GGA-PBEsol predicts that D019 Fe3Sn (P6_3/mmc) (+1.8% shear deformation between [11-20] and [0001]) has a lowest optical phonon at the zone centre (negative if imaginary) of 108.3 cm⁻¹.
HSE gives tetragonal strontium sulfate (I4_1/amd) (using the CaSO4 cell parameters) a calculated band gap of 8.59 eV.
r²SCAN+SOC gives monoclinic Ga3AlAsN3 (Pm) an energy of formation of -0.45 eV/atom.
GGA-PBEsol gives monoclinic silicon dioxide (P2_1/c) ((100) biaxial strain, ε = -0.75%) a calculated band gap of 5.63 eV. In experiments on unstrained SiO2 (amorphous, fused silica), the band gap is 9.0 eV (298 K).
HSE predicts that LaYZnAl (Imm2) has a calculated band gap of 0.00 eV.
SCAN0 predicts that AgZn2InSe4 (I-42m) has a calculated band gap of 2.43 eV.
GGA-PBEsol gives rhombohedral Hf3Al2B4 (R32) (-0.8% strain applied along the [1-100] axis) a density of states within about 0.2 eV of the Fermi level of 0.129 states/eV per atom, an energy relative to the unstrained cell of 0.704 meV/atom and a uniaxial stress, positive in tension of -2.327 GPa.
HSE12s gives MoIr (P4/mmm) a volume of 14.4 Å³/atom. Experiment gives MoIr (Pmma) a volume of 14.64 Å³/atom (diffraction).
r²SCAN+D4 gives orthorhombic K3AlP2 (Ibam) ((001) biaxial strain, ε = +2.4%) a volume of 29.6 Å³/atom. As measured, unstrained K3AlP2 (P-1) has a volume of 29.67 Å³/atom (diffraction).
rev-vdW-DF2 gives ZrS2 (R-3m) (-2% biaxial strain in the (0001) plane) a volume of 22.1 Å³/atom.
r²SCAN gives monoclinic NiBi2 (C2/m) (at p = 1 GPa) a calculated band gap of 0.00 eV.
HSE predicts that tetragonal Cs2K2Mg4SbAs3 (I4mm) ((001) biaxial strain, ε = -0.75%) has a strain normal to the (001) plane of 0.837 %.
HSE predicts that AlGa3P4 (P3m1) (+1.8% shear strain between [0001] and [1-100]) (remark: without LO-TO splitting) has a top optical phonon of 454 cm-1.
HSE predicts that HgF2 (P3m1) has a calculated band gap of 2.38 eV.
GGA-PBEsol predicts that MoCu6Al (P4/mmm) has a calculated band gap of 0.00 eV.
r²SCAN+rVV10 gives tetragonal Cr7Ir (I4/mmm) (remark: doubtful) a density of states within about 0.2 eV of the Fermi level of 0.551 states/eV per atom, a spin polarisation near the Fermi level of 83.37 % and a largest spin moment on one atom of 2.748 μB.
GGA-PBEsol predicts that rhombohedral Zr2VFe3 (R-3m) has a net moment of 0.31 μB/atom.
HSE predicts that trigonal InAl5As3P3 (P3m1) has a calculated smallest direct gap of 2.010 eV.
rVV10 predicts that trigonal AlGeTe3 (P-31m) has an energy of formation of -0.21 eV/atom.
HSE12s predicts that hexagonal AuPt (P-6m2) has a density of states within about 0.2 eV of the Fermi level of 0.567 states/eV per atom and a mean Fermi velocity of 5.792 10⁵ m/s.
GGA-PBEsol predicts that tetragonal HfZrGe2O8 (I-4m2) has a volume of 11.7 Å³/atom.
PBE0 gives tetragonal Au2ZnSiTe4 (I-42m) a calculated band gap of 0.90 eV.
OFR2 predicts that tetragonal Nb2VC3 (P4/mmm) has a calculated band gap of 0.00 eV.
GGA-PBEsol predicts that Eu2Fe4AsP3 (Amm2) (on the lattice of Eu2Pd4AsP3) has a spin polarisation near the Fermi level of 51.74 % and a largest spin moment on one atom of 6.735 μB.